Cu2O (Pn-3m), (111) surface, 12.2 Å film by PBE0+D3(BJ) => calculated energy band gap 2.58 eV [measured: bulk Cu2O (cuprite, Pn-3m): band gap = 2.1 eV]
α-PbO2-type GeO2 (Pbcn) by GW (G0W0@PBE) => calculated energy band gap 3.79 eV [measured: GeO2 (rutile, P42/mnm): band gap = 4.68 eV (10 K, optical absorption)]
tantalum monoboride(001) surface (Fm-3m, #225), 13.8 Å film by GGA-PBE => calculated energy band gap 0.00 eV [measured: bulk TaB (Cmcm): band gap = 0 eV (a metal, no gap)]
tantalum disilicide, slab cut parallel to the (0001) plane, about 9 Å thick, with Al for the outermost Si by LDA => calculated energy band gap 0.00 eV
Au2Ti, slab cut parallel to the (001) plane, about 13 Å thick by WC => calculated energy band gap 0.00 eV
AlIn4P2As3(100) surface (C2, #5), 9.4 Å film by GGA-PBE => calculated energy band gap 0.98 eV
InGaSc3N5 (Fmm2, #42) by HSE03 => calculated energy band gap 1.32 eV
LaSiGeTaO8 (I-4m2, #119) by HSE06@PBE => calculated energy band gap 5.07 eV
HgCd2SeTe2(11-20) surface (P3m1, #156), 9.0 Å film by HSEsol => calculated energy band gap 1.75 eV
Ga2Y(11-20) surface (P6/mmm, #191), 10.6 Å film by r²SCAN => calculated energy band gap 0.00 eV [measured: bulk Ga2Y (C32, P6/mmm): band gap = 0 eV (a metal, no gap)]
α-tin monosulfide, two-dimensional crystal, 2 layers by HSE06@PBE => calculated energy band gap 1.71 eV [measured: SnS (Pnma): optical gap = 1.41 eV (film, 4 layers, 1.8 nm, optical absorbance)]
Nb5Te4(001) surface (I4/m, #87), 7.3 Å film by GGA-PBEsol => calculated energy band gap 0.00 eV
Hf4Si3GeO16 (P-43m, #215) by r2SCAN0 => calculated energy band gap 7.31 eV
BiSb3Se3Te3 (Cm, #8) by HSE06@PBE => calculated energy band gap 0.54 eV
ordered Hf0.6Zr0.4(001) surface (C2/m, #12), 7.2 Å film by GGA-PBE => calculated energy band gap 0.00 eV
Zn3Hg3Se3TeS2 (P31m, #157) by GGA-PBE => calculated energy band gap 0.00 eV
ordered AlP0.5As0.5(11-20) surface (R3m, #160), 17.8 Å film by HSE => calculated energy band gap 1.65 eV
WS2 (P63/mmc), sheet, 2 layers by HSE => calculated energy band gap 1.97 eV [measured: WS2 (2H, P63/mmc): optical gap = 1.99 eV (monolayer, film, photoluminescence)]
ordered TaSe1.5S0.5 (P3m1, #156) by LDA => calculated energy band gap 0.00 eV
ordered Ga0.5Al0.5N(11-20) surface (P3m1, #156), 9.4 Å film by HSE06@PBE => calculated energy band gap 3.72 eV
ordered InSe0.75S0.25 (Pm-3m, #221) by AM05 => calculated energy band gap 0.00 eV
HfMgN2(110) surface (I-42d, #122), 5.1 Å film by HSE06@PBE => calculated energy band gap 2.24 eV
ScYO3 (R32) by PBE0 => calculated energy band gap 6.99 eV [measured: ScYO3 (phase not stated): band gap = 5.8 eV (film, co-sputtered on Ge)]
MoW2Si6 (C222, #21) by GGA-PBE => calculated energy band gap 0.00 eV